Re2 Se3 Te1 (#187) by MS2 (remark: doubtful: it includes the strain energy of another functional's geometry) => formation energy from the elements 0.01 eV atom⁻¹
Na2 Sb1 Se4 Y1 (#10) by r²SCAN => formation energy from the elements -1.36 eV atom⁻¹
Cr1 Se1 (#194) by LDA => total magnetic moment per atom 1.53 μB per atom
Al1 N3 Sc2 (#164) by PBEsol => cell volume per atom 10.2 Å^3/atom
ceria (CeO2) (#225) by PBEsol+D4 (remark: without LO-TO splitting) => highest optical phonon frequency at Γ 441 cm-1 [measured: highest zone-centre phonon 464 cm⁻¹ (cubic fluorite, ceramic, 300 K, Raman scattering)]
N3 Ta2 V4 (#12) by HSE06 => longitudinal wave velocity of the polycrystalline aggregate 6.918 km s⁻¹, transverse elastic wave velocity in the polycrystal 3.658 km s⁻¹, Debye temperature from elastic constants 544.4 K
In2 O4 Sr1 (#63) by PBEsol => cell volume per atom 13.3 Å^3/atom [measured: In2 O4 Sr1 (Pnma): volume 13.10 Å³/atom (diffraction)]
Na2Se5 (C2/m) by r²SCAN => frequency of the lowest Γ-point optical mode (negative values denote imaginary frequencies) -33.11 cm-1
Cd3 Mg1 Se2 Te2 (#35) by PBEsol => formation energy from the elements -0.59 eV atom⁻¹
Ni1 Pd2 Sc3 (#123), -2% uniaxial strain along [110] by optB88-vdW => DOS within ~0.2 eV of EF 0.649 states/eV per atom, uniaxial stress (tension positive) -2.298 GPa
Hf1 Ni1 Ti1 (#69) by HSE12+SOC => theoretical energy gap 0.00 eV
Au3 Ca1 Cu2 (#191), on the lattice of CaCu2Zn3 by PBEsol => c-axis resistivity scaling figure of merit (ρ0λ) 7.679 10⁻¹⁶ Ω m²
Ag1 La1 O1 Se1 (#129) by PBEsol (remark: doubtful) => static k value 22.0
Ra2LaPO6 (Fm-3m) by r²SCAN => bulk modulus K 147 GPa
Mg2H2O3 (P-3m1), -3% uniaxial strain along [11-20] by LDA => cell volume per atom 7.8 Å^3/atom
Hg1 Se2 Zn1 (#156) by SOGGA11 => Debye temperature from elastic constants 182.7 K